We ran rMS-RPBEl on MgCd₃SeTe₃ (#156) ([112̄0] axis strained uniaxially by +1.5%) and found that its strain-induced change in total energy is 0.671 meV atom⁻¹ and its stress along the uniaxial loading direction (positive for tension) is 0.542 GPa.

When rock-salt zinc oxide ([001] axis strained uniaxially by +0.75%) is calculated with DD-r2SCANH, the theoretical Eg^dir is 4.405 eV. As measured, unstrained ZnO (P63mc) has a band gap of 3.28 eV (powder, 300 K, photoluminescence).